Simulation summary

W2CGe (space group R3m, No. 160); GGA-PBEsol; formation energy 0.1 eV per atom
Al5CuPt2 (space group Pm, No. 6); r2SCAN meta-GGA; formation energy -0.5 eV per atom
CrMoNi8 (space group P4/m); SevenNet-l3i5 (machine-learned potential); transverse speed of sound in a polycrystal 2.826 km/s; elastic Debye temperature 422.0 K
GaLiC (space group F-43m, No. 216); GGA-PBEsol (remark: without LO-TO splitting); highest zone-center phonon 539 cm⁻¹
SnHgCuAgS4 (space group I-4, No. 82); MACE-MPA-0 (machine-learned potential); lowest optical phonon at the zone centre (negative if imaginary) 35.59 cm⁻¹
C11b Cr2Al (space group I4/mmm), -2% uniaxial strain along [100]; DFT-LDA (remark: without LO-TO splitting); highest zone-center phonon 410 cm⁻¹
PbHg4Se5 (space group Imm2); MACE-MPA-0 (machine-learned potential) (remark: without LO-TO splitting); highest zone-center phonon 151 cm⁻¹
NbLi3O4 (space group I4/mmm, No. 139), at 3 gigapascals; DFT-LDA; calculated smallest direct gap 1.122 eV
PdPtIn2 (space group Fm-3m); r2SCAN meta-GGA; lowest optical phonon at the zone centre (negative if imaginary) 79.79 cm⁻¹
MgRuCuSn (space group F-43m); HSE03; lowest optical phonon at the zone centre (negative if imaginary) 116.4 cm⁻¹
LuScTe2BrCl (space group Pmm2), +3% biaxial strain in the (001) plane; HSE06+D3; lattice constant a 4.130 Å; lattice constant b 6.081 Å; lattice constant c 7.990 Å; density 4.886 g/cm³; mean distance to the nearest neighbour 2.770 Å; shortest distance from Lu to its first shell of neighbours 2.770 Å
Cs5AgCl4 (space group I4/mmm); GGA-PBEsol; elastic constant C13 4.02 GPa; elastic constant C33 29.08 GPa; elastic constant C44 3.31 GPa; Poisson's ratio (Hill average) 0.299; longitudinal speed of sound in a polycrystal 2.368 km/s; transverse speed of sound in a polycrystal 1.268 km/s
Mg3Te2S (space group Cc, No. 9); HSE06 hybrid DFT; calculated band gap 3.2 eV
Cu2Ni3W (space group P4/mmm, No. 123), constrained to the WNi3Zn2 lattice; r2SCAN meta-GGA; resistivity from phonons at 300 K (in the basal plane) 15.22 μΩ cm; resistivity from phonons at 300 K (along c) 15.56 μΩ cm; electron-phonon coupling constant λ 0.309; electrons' mean free path at 300 K 7.217 nm
WSSe (space group R3m), +1.5% biaxial strain in the (0001) plane; GFN1-xTB (tight binding) (remark: doubtful: it relaxed to a cell whose proportions differ from the given one's by over 8%); lowest optical phonon at the zone centre (negative if imaginary) 210.8 cm⁻¹
ReVS3Se (space group P3m1); PBEsol+SOC; calculated band gap 0.0 eV
SnMg3K2P4 (space group C222, No. 21); PBEsol+D3(BJ) (remark: doubtful: it includes the strain energy of another functional's geometry); formation energy -0.5 eV per atom
Sc2S (space group P4/nmm, No. 129); HISS; volume 20 Å³ per atom
TiZr2Se3Te3 (space group P3m1, No. 156); rVV10; elastic constant C33 42.48 GPa; elastic constant C44 12.70 GPa; Poisson's ratio (Hill average) 0.241
PbCs2Se2O8 (space group R-3m, No. 166); MACE-MPA-0 (machine-learned potential) (remark: without LO-TO splitting); highest zone-center phonon 849 cm⁻¹
Al3V2 (space group C2/m, No. 12); optB86b-vdW; formation energy -0.2 eV per atom
NaK2SbO4 (space group I-4, No. 82); GGA-PBEsol (remark: doubtful); hole mass (harmonic mean over directions) 8.073 m_e
Sb4BNAs4 (space group I-4, No. 82); MACE-MPA-0 (machine-learned potential); elastic constant C44 0.72 GPa; Poisson's ratio (Hill average) 0.449; longitudinal speed of sound in a polycrystal 2.485 km/s; transverse speed of sound in a polycrystal 0.755 km/s; elastic Debye temperature 88.83 K
2H-CuScO2; r2SCAN+D3(BJ)-ATM; calculated smallest direct gap 2.574 eV; vs measured: CuScO2 (3-layer polytype, R-3m): optical gap = 3.88 eV (powder, UV-vis absorption spectra)